Calculated properties

Sr2MnO4 (I4/mmm), neutral Mn vacancy, 28-atom cell, from the pure elements by TPSS (remark: doubtful: it includes the strain energy of another functional's geometry) -> formation energy 9.30 eV
rhombohedral CuCrS₂ (R3m), Ni_Cu center, 1 out of 7 by GGA-PBE -> net spin moment of the cell 20 μB, largest spin moment on one atom 3.180 μB
trigonal ordered Mg₀.₁₂₅Cd₀.₃₇₅Zn₀.₅O (P3m1), Ni_Zn center (site 2 of 2), 25% Ni-doped by GGA-PBE -> net spin moment of the cell 2.075 μB, largest spin moment on one atom 1.596 μB
rhombohedral Bi₂Te₃ (R-3m), isolated sheet, number of layers: 2 by DFT-LDA -> ionization energy 5.20 eV; vs expt.: Bi2Te3 (R-3m): ionisation energy = 5.3 eV (photoemission threshold)
CoNiGeSi (Pmn21), (010) surface, 10.7 Å film by GGA-PBEsol -> density of states within about 0.2 eV of the Fermi level 0.793 states/eV per atom
(110)-oriented orthorhombic AgCu₃O₂ surface (Cmce), 8.7-Å-thick slab by MACE-MPA-0 (machine-learned potential) -> surface energy 0.74 J/m²
cubic ordered NaTa₀.₅Nb₀.₅O₃ (Fm-3m) by HSE06@PBE -> calculated band gap 3.75 eV
(010)-oriented orthorhombic TiSiO₄ surface (Cmmm), 15.7-Å-thick slab by r2SCAN meta-GGA -> ionization energy 7.81 eV
(110)-oriented α-CuInSe₂ surface, 10.2-Å-thick slab by r2SCAN meta-GGA -> electron affinity 4.34 eV; vs expt.: CuInSe2 (chalcopyrite, I-42d): electron affinity = 4.6 eV (300 K)
rock-salt HfN (Fm-3m) by r2SCAN meta-GGA -> volume 11.6 Å³ per atom; vs expt.: volume = 11.53 Å³/atom (diffraction)
HfTe₂, isolated sheet by GGA-PBEsol -> work function 4.85 eV
(010)-oriented monoclinic BaSeS surface (Cc), 9.6-Å-thick slab by HSE06@PBE -> calculated smallest direct gap 2.300 eV
(11-20)-oriented rhombohedral MgNiO₂ surface (R-3m), 7.5-Å-thick slab by DFT-LDA -> work function 4.20 eV
rock-salt TiN (Fm-3m), Oᵢ× center, 32-atom host supercell, Ti-rich regime by SevenNet-0 (machine-learned potential) -> formation energy 1.13 eV
(010)-oriented monoclinic ordered GaP₀.₂₅As₀.₇₅ surface (Cm), 10.1-Å-thick slab by MS2 (remark: doubtful: it includes the strain energy of another functional's geometry) -> surface energy 0.74 J/m²
rhombohedral FePd (R-3m), V_Pd× center, 32-atom supercell by GGA-PBE -> density of states within about 0.4 eV of the Fermi level 1.014 states/eV per atom, spin polarisation near the Fermi level -65.16 %, net spin moment of the cell 50.64 μB, largest spin moment on one atom 2.943 μB
rhombohedral ScInO₃ (R-3) by r2SCAN meta-GGA -> hole mass (harmonic mean over directions) 1.825 m_e
rhombohedral Al₂S₃ (R-3c), Sᵢ× center, 30-atom supercell by r2SCAN0 -> calculated widest gap near the Fermi level 3.464 eV, calculated gap between filled and empty levels 3.464 eV; vs expt.: undoped Al2S3 (wurtzite): band gap = 4.1 eV (298 K)
(11-20)-oriented hexagonal ordered Si₀.₅Ge₀.₅ surface (P-6m2), 11.7-Å-thick slab passivated with hydrogen by r2SCAN meta-GGA -> distance between the film's outermost nuclei other than H 9.728 Å, shortest distance between two atoms other than H 2.354 Å
PdPtTe2 (R3m), neutral Pd-on-Pt antisite, 28-atom cell, from the pure elements by DFT-LDA (remark: doubtful: it includes the strain energy of another functional's geometry) -> formation energy -0.10 eV
(001)-oriented TiO₂-II surface (Pbcn), 7.3-Å-thick slab by PET-OMat-S+D3(BJ) (machine-learned potential) -> surface energy 1.52 J/m²; vs expt.: TiO2 (rutile, P42/mnm): mean surface energy = 2.2 J/m² (calorimetry)
tetragonal Co₂P (I4/mmm), V_P× center, +1.5% biaxial strain in the (001) plane, 24-atom supercell by r2SCAN+rVV10 -> net spin moment of the cell 8.048 μB, largest spin moment on one atom 1.250 μB
(10-11)-oriented rhombohedral Au₄Ag surface (R-3m), 5.0-Å-thick slab by GGA-PBEsol -> work function 5.15 eV
zinc-blende BeSe (F-43m) by GGA-PBEsol -> static dielectric constant 7.8